Calculated properties

EuIn₂As₂ (europium indium arsenide) (P6₃/mmc, #194) by GGA-PBEsol → total magnetic moment per atom 1.40 μB/atom; vs experiment: saturation moment per atom = 1.4 μB (hexagonal, single crystal, in a saturating field, 5 K, SQUID magnetisation)
jamesonite Pb₄FeSb₆S₁₄ by AM05 → total magnetic moment per atom 0.00 μB/atom
La3S4 (I-43d) by LAK → total magnetic moment per atom 0.10 μB/atom
BaMn₂Sb₂ (barium manganese antimonide) (I4/mmm, #139) by PBE+D3 (remark: D3 may have made this false; in its own antiferromagnetic order) → total magnetic moment per atom 0.00 μB/atom